Calculated properties

We ran DFT (PBEsol) on Ca2PtCuAl4 (space group #6) and found that its volume per atom is 19.0 A^3/atom.
When Fe4PtNi (space group #10) is calculated with DFT (PBEsol), the volume per atom is 11.9 A^3/atom.
We ran r2SCAN+D3(BJ) on AlGa3Te3S (space group #8) and found that its volume per atom is 28.0 A^3/atom.
We ran PET-OMAD-S (machine-learned potential) on Ag3PSe4 (space group #215) and found that its volume per atom is 24.3 A^3/atom.
When Na2BaFeV2O8 (space group #164) is calculated with DFT (PBEsol), the volume per atom is 13.2 A^3/atom. In experiments on it, the volume is 13.65 Å³/atom (293 K, diffraction).
When strontium orthostannate (space group #64) is calculated with DFT (PBEsol), the volume per atom is 14.8 A^3/atom.
We ran DFT (PBEsol) on Nb2Co3Ge (space group #194) and found that its volume per atom is 12.8 A^3/atom.
We ran DFT (PBEsol) on EuAuAs (space group #194) and found that its volume per atom is 22.5 A^3/atom.
We ran DFT (PBEsol) on RaGaAs (space group P3m1) and found that its volume per atom is 29.3 A^3/atom.
When Ag2AlTe3 (space group #9) is calculated with DFT (PBEsol), the volume per atom is 29.9 A^3/atom.
When Ga2AlP2As (space group Fmmm) is calculated with r2SCAN-L, the volume per atom is 17.3 A^3/atom.
We ran r2SCAN meta-GGA on HfPtAl (space group #189) and found that its volume per atom is 17.4 A^3/atom.
When SrLaAgSe3 (space group #11) is calculated with DFT (PBEsol), the volume per atom is 26.7 A^3/atom.
When Ca2Zn2SiGe (space group #187) is calculated with r2SCAN+D3(BJ), the volume per atom is 20.8 A^3/atom.
When Ta5Pt (space group C2/m) is calculated with DFT (PBEsol), the volume per atom is 17.1 A^3/atom.
We ran PET-MAD-S 1.6 (machine-learned potential) on ScSeS (space group #12) and found that its volume per atom is 22.6 A^3/atom.
We ran DFT (PBEsol) on Mo2W2Cr9 (space group #160) and found that its volume per atom is 12.7 A^3/atom.
We ran r2SCAN meta-GGA on GaAl3InBP6 (space group Cm) and found that its volume per atom is 19.7 A^3/atom.
When Ca2MgPAs (space group #36) is calculated with PET-MAD-S 1.6+D3(BJ) (machine-learned potential), the volume per atom is 23.9 A^3/atom.
When Ag2GeSTe2 (space group #36) is calculated with DFT (PBEsol), the volume per atom is 27.0 A^3/atom.
When Cs2MgCl4 (space group I4/mmm) is calculated with DFT (PBEsol), the volume per atom is 30.4 A^3/atom. Experimentally, Cs2MgCl4 (Pnma) has a volume of 34.72 Å³/atom (diffraction).
When Heusler TiFe2Sn (space group Fm-3m) is calculated with HSE06 hybrid DFT, the volume per atom is 13.2 A^3/atom. Measurements on TiFe2Sn (Fm-3m) find a volume of 14.01 Å³/atom (diffraction).
When V11Fe (space group #71) is calculated with r2SCAN meta-GGA, the volume per atom is 12.9 A^3/atom.
We ran PET-OMat-S (machine-learned potential) on Ag2MnCr2S6 (space group #12) and found that its volume per atom is 20.7 A^3/atom.